formula	symmetry	case	experimental value	functional	remark	result
4H-ZnS	P63mc	(11-20) surface, 7.6 Å film	bulk ZnS (4H, P63mc): band gap = 3.85 eV	PBE0	-	calculated Eg 4.6 eV
L12 Pt3Zn	Pm-3m, No. 221	-	-	PBEsol	-	density of states N(E) averaged over approximately EF ± 0.2 eV 0.896 states/eV per atom
PtSeTe	P3m1, No. 156	neutral platinum antisite on the selenium site (PtSe), 27-atom cell, from the pure elements	-	PBE	doubtful: it includes the strain energy of another functional's geometry	energy of formation 0.4 eV
tsumoite (bismuth monotelluride)	-	indium at the bismuth position (InBi) (site 1 of 3), 1 in 18	-	PBE+D3(BJ)	-	calculated HOMO-LUMO energy gap ΔEHL 0.000 eV
rock-salt cadmium oxide	-	-	-	PBEsol	-	density of states N(E) averaged over approximately EF ± 0.2 eV 0.048 states/eV per atom
TiO	P-62m	(10-10) surface, 7.1 Å film	-	PBE	-	calculated Eg 0.0 eV
MnCoPt3Ni3	P4mm, No. 99	-	-	AM05	doubtful: it includes the strain energy of another functional's geometry	ΔEf -0.1 eV/atom
2H ε-gallium selenide	-	free-standing 2D crystal, 4 layers	GaSe (P-6m2): ionisation energy = 5.4 eV (ultraviolet photoemission in ultrahigh vacuum)	LDA	-	valence band maximum below the vacuum level 5.4 eV
scandium aluminate	R3c, No. 161	-	-	PBE	doubtful: it includes the strain energy of another functional's geometry	ΔEf -3.2 eV/atom
Sn3Ge3Si4	Imm2, No. 44	gallium at the silicon position (GaSi) (site 1 of 4), 12.5% Ga	-	PW91	-	calculated HOMO-LUMO energy gap ΔEHL 0.000 eV
CuPt-ordered In2AsSb(11-20)	R3m, No. 160	6.7 Å film	-	PBEsol	-	valence band maximum below the vacuum level 4.8 eV
rubidium graphite	P6/mmm, No. 191	-	-	LDA	-	density of states N(E) averaged over approximately EF ± 0.2 eV 0.230 states/eV per atom; VRH shear modulus G 73.45 GPa; E_VRH 179.5 GPa; C11 632.2 GPa; C12 94.83 GPa; C13 11.48 GPa
Al3GaTe2Se2	P3m1	-	-	PET-OMat-S+D3(BJ) (machine-learned potential)	-	bulk modulus B 27 GPa
VNi3Te8	C2/m, No. 12	free-standing 2D crystal, 1 layer	-	r2SCAN+rVV10	-	net magnetic moment μ 0.2 μ_B/atom
RbZn4As3	P4/mmm	Sr substituting for Rb, 1 in 4	-	PBEsol+D3	doubtful: it includes the strain energy of another functional's geometry	substitution energy -0.4 eV
B1 niobium carbide	-	-	-	LDA	-	density of states N(E) averaged over approximately EF ± 0.2 eV 0.374 states/eV per atom; mean Fermi speed 7.978 10⁵ m/s
GaAlS3(100)	C2/m, No. 12	22.7 Å film	-	HSE06@PBE	-	calculated Eg 1.8 eV
tetragonal molybdenum disilicide	-	gallium at the silicon position (GaSi), 1 in 18	-	PBE	doubtful	density of states N(E) averaged over approximately EF ± 0.4 eV 0.172 states/eV per atom
Mg3O2Se(11-20)	P-3m1, No. 164	9.9 Å film	-	HSEsol	-	E_vac − E_CBM 3.7 eV
Cu3Sn(0001)	P63/mmc, No. 194	8.6 Å film	-	PBEsol	-	work function φ 4.5 eV
CuAg3I4	P-43m, No. 215	-	-	PBE	-	V/N 34 Å3/atom
rock-salt cesium chloride	-	-	CsCl (Pm-3m): band gap = 8.1 eV	PBE	-	calculated widest gap in the density of states around EF 4.833 eV; calculated HOMO-LUMO energy gap ΔEHL 4.833 eV
chalcopyrite magnesium silicon nitride	I-42d, No. 122	-	-	PBE	-	ΔEf -1.2 eV/atom
alpha-manganese sulfate	-	neutral vacancy on the manganese sublattice (VMn), 36-atom cell	-	PBE	-	mean outward NN displacement Δr around the defect 0.253 Å; max. displacement of host atoms 0.300 Å